DFT results

Cu₃Co (#187); MACE-MPA-0 (machine-learned potential); mean atomic volume: 12 Å3/atom
NiCoSi₄ (#166); DFT-PBE; mean atomic volume: 13 Å3/atom
Zr3N (R-3c); DFT (r2SCAN); mean atomic volume: 18 Å3/atom
demicheleite-(Cl) (BiSCl); DFT (LDA); mean atomic volume: 24 Å3/atom; vs experiment: volume = 25.33 Å³/atom (diffraction)
cubic perovskite TiBaO₃, +2.4% biaxial strain in the (111) plane; DFT-PBE; mean atomic volume: 14 Å3/atom; vs experiment: unstrained TiBaO3 (Pm-3m): volume = 13.61 Å³/atom (diffraction)
NbHf₅C₆ (#12); DFT (r2SCAN); mean atomic volume: 12 Å3/atom
NbWSi₄ (#12); PET-MAD-S 1.6 (machine-learned potential); mean atomic volume: 14 Å3/atom
Hg₇SeSTe₅ (#8), +0.75% biaxial strain in the (001) plane; SCAN; mean atomic volume: 32 Å3/atom
W2Co2CuAl3 (Pmmm), +1.5% biaxial strain in the (100) plane; EAM (force field) (remark: doubtful: it relaxed to a cell whose proportions differ from the given one's by over 8%); mean atomic volume: 15 Å3/atom
γ-CuTi (#129), at 4 GPa; DFT-PBE; mean atomic volume: 14 Å3/atom; vs experiment: CuTi (P4/nmm) at ambient pressure: volume = 14.22 Å³/atom (diffraction)
ordered Ga₀.₅Al₀.₅P₀.₇₅As₀.₂₅ (#8), +1.5% uniaxial strain along [001]; GFN1-xTB (tight binding); mean atomic volume: 22 Å3/atom
ZrSi₃O₈ (#42), -2% uniaxial strain along [001]; DFT-PBE; mean atomic volume: 21 Å3/atom
BaCaTiSnO6 (I-4); SevenNet-0 (machine-learned potential); mean atomic volume: 13 Å3/atom
BiNiSe3 (C2/m), at 4.5 GPa; r2SCAN+rVV10; mean atomic volume: 21 Å3/atom
PtHfS₄ (#10); PET-OMAD-S+D3(BJ) (machine-learned potential); mean atomic volume: 18 Å3/atom
HfZr₂GeSi₂N₈ (#8); MACE-MPA-0 (machine-learned potential); mean atomic volume: 12 Å3/atom
LaMg₄Ca (#216); DFT (r2SCAN); mean atomic volume: 28 Å3/atom
Ta (Im-3m); LAK; mean atomic volume: 19 Å3/atom; vs experiment: volume = 18.01 Å³/atom (diffraction)
ScGe₂SbTe₅ (#156); rev-vdW-DF2; mean atomic volume: 29 Å3/atom
NiPdGeSi (#31); PET-OMat-S (machine-learned potential); mean atomic volume: 14 Å3/atom
TiScLa₂O₆ (#123); MACE-MPA-0 (machine-learned potential); mean atomic volume: 13 Å3/atom
SiWS₅ (#107); DFT-PBEsol; mean atomic volume: 29 Å3/atom
beta-Si₃N₄, -1% uniaxial strain along [0001]; DFT-PBEsol; mean atomic volume: 10 Å3/atom; vs experiment: unstrained Si3N4 (P63/m): volume = 10.39 Å³/atom (150 K, diffraction)
Ga₆S₇ (#11); DFT (r2SCAN); mean atomic volume: 19 Å3/atom
AgW₆ (#69), +1.6% biaxial strain in the (100) plane; GFN1-xTB (tight binding); mean atomic volume: 18 Å3/atom
SnMo₃Te₈ (#187); r2SCAN+rVV10; mean atomic volume: 27 Å3/atom
Zn₇Se₂Te₅ (#160), -0.8% biaxial strain in the (0001) plane; DFT-PBE; mean atomic volume: 28 Å3/atom
SnCu₃ (#194), +3% uniaxial strain along [1-100]; DFT (r2SCAN); mean atomic volume: 14 Å3/atom; vs experiment: unstrained SnCu3 (Cmcm): volume = 14.29 Å³/atom (293 K, diffraction)
InAuSeTe (#160), +2.4% uniaxial strain along [0001]; DFT-PBE; mean atomic volume: 33 Å3/atom
HAuO₂ (#31), at 10 GPa; MACE-MPA-0 (machine-learned potential) (remark: doubtful); mean atomic volume: 9 Å3/atom
TiTaCo2Al8 (Imm2), +3% biaxial strain in the (001) plane; PET-OMat-S (machine-learned potential); mean atomic volume: 15 Å3/atom
BiCuO₂ (#99); SevenNet-l3i5 (machine-learned potential); mean atomic volume: 15 Å3/atom